With PBE, we obtain for KLaSn2O6 (P4/mmm, tetragonal) (-1% isotropic strain within the (110) plane) an elastic strain energy of 2.670 meV/atom and an average in-plane normal stress (+ tensile, − compressive) of -2.997 GPa.
Calculations on ZrSnGe4Si2O16 (Cm, monoclinic) (ε_[001] = -0.8%, uniaxial) with SevenNet-0 (machine-learned potential) yield an elastic strain energy of 0.543 meV/atom and a uniaxial stress (+ tensile, − compressive) of -2.176 GPa.
With PBE, we obtain for LaAgO2 (R-3m, rhombohedral) (ε_[0001] = +1%, uniaxial) a calculated lowest direct band-gap energy E_dir of 3.117 eV.
Calculations on PtNiTe2 (R3m, rhombohedral) (+1.5% isotropic strain within the (0001) plane) with LDA yield a density of states N(E) averaged over approximately EF ± 0.2 eV of 0.556 states/eV per atom, a mean carrier speed at the Fermi energy of 6.401 10⁵ m/s, an elastic strain energy of 4.569 meV/atom and an average in-plane normal stress (+ tensile, − compressive) of 2.370 GPa.
Calculations on GeSi2N4 (Imma, orthorhombic) (-0.8% isotropic strain within the (001) plane) with PBE yield an elastic strain energy of 1.868 meV/atom and an average in-plane normal stress (+ tensile, − compressive) of -4.187 GPa.
With PBE, we obtain for L12 LaPd3 (Pm-3m) a mean atomic volume of 19 A^3/atom. Measurements on it find a volume of 18.98 Å³/atom (diffraction).
With SevenNet-0 (machine-learned potential), we obtain for InGa2PSb2 (Imm2, orthorhombic) (ε_[100] = +0.8%, uniaxial) an elastic strain energy of 0.274 meV/atom and a uniaxial stress (+ tensile, − compressive) of 0.376 GPa.
With MACE-MPA-0 (machine-learned potential), we obtain for MgCd2Zn3O6 (P3m1) an enthalpy of formation of -1.6 eV/atom.
Calculations on TaW4 (C2/m, monoclinic) with PBEsol yield a calculated density of 19.00 g/cm3, an average nearest-neighbour interatomic distance of 2.727 Å, a cell parameter a of 13.08 Å, a length of lattice vector b of 4.486 Å, a lattice parameter c of 2.757 Å and a conventional unit cell angle β of 97.96 °.
With SCAN, we obtain for TiTaAl2 (P4/mmm, tetragonal) a calculated bandgap energy of 0.0 eV.
Calculations on TiSiO4 (F-43m, cubic) with SevenNet-l3i5 (machine-learned potential) yield a mean atomic volume of 21 A^3/atom.
Calculations on BaAl2PbO6 (P4/mmm, tetragonal) (under 1.5 GPa) with r²SCAN yield a cell parameter a of 3.844 Å, a lattice parameter c of 7.478 Å, a calculated density of 7.431 g/cm3 and an average nearest-neighbour interatomic distance of 2.039 Å.
With MS2, we obtain for Pb2NbSnO6 (P4/mmm, tetragonal) a density of states N(E) averaged over approximately EF ± 0.2 eV of 0.311 states/eV per atom.
Calculations on ordered In0.1Ga0.1Al0.8P (Cm, monoclinic) (at the lattice parameters of InGaAl8As10) with PBE+D3(BJ) yield a conduction-band effective mass of 0.13 m₀.
Calculations on anatase-type SnO2 (I41/amd, tetragonal) (ε_[110] = -2%, uniaxial) with GW (G0W0 from PBE) yield a calculated lowest direct band-gap energy E_dir of 3.447 eV. Experimentally, unstrained SnO2 (rutile, P42/mnm) has a band gap of 3.5 eV.
With PBE, we obtain for In2AlN3 (P-3m1) (at 8 GPa) a mean atomic volume of 11 A^3/atom.
Calculations on Sc4In3N7 (R-3m, rhombohedral) (R-3m ordering, 29% unlike pairs) with WC yield a mean atomic volume of 12 A^3/atom.
Calculations on ordered BaZr0.5Ti0.5O3 (P4/mmm, tetragonal) (-1.5% isotropic strain within the (110) plane) with PBE yield a cell parameter a of 5.802 Å, a lattice parameter c of 4.088 Å, a calculated density of 6.152 g/cm3, an average nearest-neighbour interatomic distance of 2.180 Å, a smallest first-neighbour distance of titanium of 1.959 Å and a first-shell Ti bond distance (max.) of 2.044 Å.
With PBEsol, we obtain for δ-LiAlO2 an enthalpy of formation of -2.8 eV/atom. As measured, LiAlO2 (phase not stated) has a formation enthalpy of -284.5 kcal/mol.
Calculations on TiTaC2 (R-3m, rhombohedral) (under uniaxial strain of +2% in the [0001] direction, other dimensions fixed) with PET-OMat-S (machine-learned potential) yield an elastic strain energy of 6.021 meV/atom and a uniaxial stress (+ tensile, − compressive) of 9.019 GPa.
Calculations on MgGeO3 (R32, rhombohedral) (-1.6% isotropic strain within the (11-20) plane) with rigid-ion Morse (force field) yield a mean atomic volume of 10 A^3/atom. Experimentally, unstrained MgGeO3 (C2/c) has a volume of 10.88 Å³/atom (293 K, diffraction).
Calculations on ordered Hf0.5Zr0.5O2 (Pmmn, orthorhombic) (ε_[100] = -1%, uniaxial) with AM05 yield a conduction-band effective mass of 0.87 m₀.
With PBEsol, we obtain for AlScSi2O7 (C2, monoclinic) an avg. NN distance at the Al site (6 neighbors) of 1.927 Å.
Calculations on ZrMnAuIn (P4mm, tetragonal) with PET-OMat-S (machine-learned potential) yield a bulk elastic modulus of 97 GPa.
Calculations on LiAlPBr (P63mc, hexagonal) with PET-MAD-S 1.6 (machine-learned potential) (remark: without LO-TO splitting) yield a maximum zone-center phonon frequency (no LO-TO splitting) of 585 cm-1.
With LDA, we obtain for Mg2ZnO3 (P3m1, trigonal) a harmonic mean of the directional hole effective masses of 1.013 m₀.
With PBEsol, we obtain for AsTe (Fm-3m, cubic) (+1% isotropic strain within the (001) plane) a calculated density of 6.609 g/cm3, an average nearest-neighbour interatomic distance of 2.915 Å, a smallest first-neighbour distance of tellurium of 2.915 Å, a first-shell Te bond distance (max.) of 2.954 Å and a lattice strain perpendicular to the (001) planes of -0.359 %.
With PBEsol+U, we obtain for La2NiSnO6 (Fm-3m, cubic) (under 10 GPa) a maximum atom-resolved spin moment of 1.742 μB.
Calculations on Nb4CN2 (I4/mmm, tetragonal) (-0.75% isotropic strain within the (001) plane) with PBE yield a calculated bandgap energy of 0.0 eV.
Calculations on zinc-blende CdTe (F-43m, cubic) (-1% isotropic strain within the (001) plane) with SevenNet-0 (machine-learned potential) yield a min. optical phonon freq. at Γ (imag. as negative) of 128.0 cm-1.
Calculations on SnO (Fm-3m, cubic) with r²SCAN yield a polycrystalline shear modulus in the Voigt-Reuss-Hill approximation of 25.06 GPa, a Hill-averaged Young's modulus of 69.72 GPa, an elastic stiffness coefficient c11 of 138.3 GPa, an elastic stiffness coefficient c12 of 86.97 GPa, an elastic stiffness coefficient c13 of 94.70 GPa and an elastic stiffness coefficient c33 of 130.2 GPa.
With SevenNet-l3i5 (machine-learned potential), we obtain for Cs2ZrBr3I3 (R3m, rhombohedral) an enthalpy of formation of -1.6 eV/atom.